First-principles data

According to DFT (PBEsol), a sheet of HfZrTaSe6 (+0.75% biaxial strain in its plane) has an average distance from each atom to its closest neighbor of 2.620 Å, a vertical height h between the lowest and highest atoms of 3.231 Å, a shortest bond length from Ta to its first coordination sphere of 2.582 Å and a distance from Ta to its farthest first-shell neighbor of 2.606 Å.
At the GFN1-xTB (tight binding) level, 3R-MoSSe in R3m (remark: doubtful: it relaxed to a cell whose proportions differ from the given one's by over 8%) shows a G_Hill of 28.40 GPa, a Young's modulus (Voigt–Reuss–Hill average) of 71.68 GPa, a C11 of 140.2 GPa, a C12 of 35.61 GPa and a C13 of 10.98 GPa.
At the DFT (PBE) level, PbBi2S2Te2 in I-4m2 shows a formation enthalpy of -0.14 eV atom⁻¹.
According to MACE-MPA-0 (machine-learned potential), Ag3Cu3Sn2 in Pmm2 has a lowest optical phonon frequency at Γ (imaginary shown as negative) of 38.73 cm^-1.
At the MACE-MPA-0 (machine-learned potential) level, trigonal Nb₂C in P3̄m1 ((0001) in-plane biaxial strain of +1%, no out-of-plane cell relaxation) (remark: without LO-TO splitting) shows a top zone-centre optical mode of 525 cm^-1.
According to PBE+U, monoclinic Eu₄SrSe₅ in C2/m has a cell parameter a of 14.67 Å, a cell parameter along the b axis of 4.424 Å, a lattice parameter c of 10.83 Å and an angle β between the conventional lattice vectors a and c of 119.5 deg.
According to DFT (PBEsol), Ni2InSb in Pmn21 (-3% uniaxial strain along [001]) has an atomic volume of 15.9 Å³/atom.
According to DFT (PBE), a two-dimensional crystal of TiPO₃ has a net magnetization of 0.18 μB per atom.
According to DFT (PBE), trigonal La₂Y₂Lu₂O₉ in P3m1 (+1.2% [0001] uniaxial strain) has a conduction-band effective mass of 1.93 m_e.
At the LAK level, a sheet of MnBiSbS4 shows a highest spin moment of any atom of 4.394 μ_B.
According to DFT (PBEsol), Fe2P-type Pd₂Ge ((0001) biaxial strain, ε = -1.5%) has a perpendicular strain ε⊥ along the (0001) normal of 2.799 %.
According to r2SCAN+rVV10, hexagonal WPI in P6̄m2 has a mean density of states in a window of roughly ±0.2 eV centred on EF of 0.647 states/eV per atom.
According to DFT (PBEsol), HgZn3S3Te in Cm (+0.75% uniaxial strain along [001]) has a theoretical band gap of 0.00 eV.
According to DFT (PBEsol), hexagonal W₂MoN₃ in P6̄m2 (-3% [11̄00] uniaxial strain) has an atomic volume of 9.9 Å³/atom.
Experiment gives VCoSi (Pnma) a volume of 12.23 Å³/atom (293 K, diffraction). At the WC level, VCoSi in F-43m shows an atomic volume of 12.9 Å³/atom.
According to DFT (PBEsol), Bi2O2Te in I4/mmm has an atomic volume of 19.9 Å³/atom.
At the DFT (PBE) level, orthorhombic TiVO₄ in Cmmm (remark: doubtful: differences from other cells or methods may come from unequal k-meshes, smearings or other settings) shows a spin polarisation near the Fermi level of 99.61 %.
According to PW91, cubic SrVO₃ (remark: doubtful) has a net magnetization of 0.09 μB per atom.
According to DFT (PBE), AuBiSn2O6 in Pmm2 has an atomic volume of 14.5 Å³/atom.
At the PET-MAD-S 1.6 (machine-learned potential) level, tetragonal ordered Na₀.₅Li₀.₅Cl in P4/mmm shows a lowest optical phonon frequency at Γ (imaginary shown as negative) of 41.50 cm^-1.
According to DFT (PBE), GaAlNP in P3m1 (-3% uniaxial strain along [11-20]) (remark: without LO-TO splitting) has a top zone-centre optical mode of 649 cm^-1.
According to rev-vdW-DF2, tetragonal ZnPb₂O₃ in P4/nmm has a density of 7.718 g/cm^3, an average distance from each atom to its closest neighbor of 2.234 Å, a cell parameter a of 4.018 Å, a lattice parameter c of 14.06 Å and a mean distance d_avg of the 4 nearest atoms from the Pb site of 2.338 Å.
According to DFT (LDA), trigonal VReS₃Se in P3m1 (remark: doubtful) has a formation enthalpy of -0.84 eV atom⁻¹.
At the DFT (LDA) level, a sheet of HfSnSe4 (+1% uniaxial strain along a shortest lattice vector) shows a mean density of states in a window of roughly ±0.2 eV centred on EF of 0.228 states/eV per atom.
At the DFT (PBEsol) level, orthorhombic SrTaNO₂ in Ama2 shows an atomic volume of 12.9 Å³/atom.
In the lab, unstrained BaSnO3 (cubic perovskite, Pm-3m) shows a smallest direct gap of 3.1 eV (single crystal, optical transmission). At the DFT (PBEsol) level, cubic BaSnO3 in Pm-3m (+2.4% biaxial strain in the (110) plane) shows a theoretical minimum direct band gap of 0.689 eV.
According to DFT (PBE), HfTiSi2O8 in I-4m2 has a hole effective mass (harmonic mean over directions) of 2.133 m_e.
According to DFT (PBE), Mo3NbN4 in Pm-3m has a lowest optical phonon frequency at Γ (imaginary shown as negative) of -335.1 cm^-1.
According to SevenNet-0 (machine-learned potential), orthorhombic HfTaSnO₆ in Imm2 (remark: without LO-TO splitting) has a top zone-centre optical mode of 592 cm^-1.
At the r2SCAN+D3(BJ) level, a two-dimensional crystal of Cd₂ZnCl₆ (biaxial in-plane strain ε = +1.2%) shows a theoretical band gap of 5.01 eV.
At the DFT (r2SCAN) level, monoclinic In₂Ga₂AlP₅ in C2 (C2 configuration) shows a hole effective mass (harmonic mean over directions) of 0.247 m_e and a ΔE vs. Imm2 order of -0.727 meV/atom.
According to DFT (r2SCAN), orthorhombic NbSn₂ in Fddd (+1.2% [001] uniaxial strain) has a mean density of states in a window of roughly ±0.4 eV centred on EF of 0.485 states/eV per atom.